First-principles data

We ran PBEsol on orthorhombic WO₃ (No. 60) and found that its computed minimum direct band gap is 1.398 eV. In the lab, WO3 (P21/c) shows a smallest direct gap of 3.5 eV (direct optical gap, photoelectrochemical).
We ran PBEsol on ZrNi2 (Fd-3m) and found that its average DOS within approximately ±0.2 eV of the Fermi level is 1.049 states/eV per atom.
When tetragonal TiNi₆Ga (No. 123) (+5.4% shear strain between [100] and [001]) is calculated with r²SCAN, the average nearest-neighbor distance is 2.432 Å, the shortest center-to-vertex distance in the Ti coordination polyhedron is 2.451 Å and the largest Ti–ligand distance in the first coordination shell is 2.579 Å.
We ran rev-vdW-DF2 on cyclododecasulfur (S) (at 4.5 GPa) and found that its mean atomic volume is 20.5 Å3/atom. Experiment gives S (Pnnm) at ambient pressure a volume of 26.05 Å³/atom (diffraction).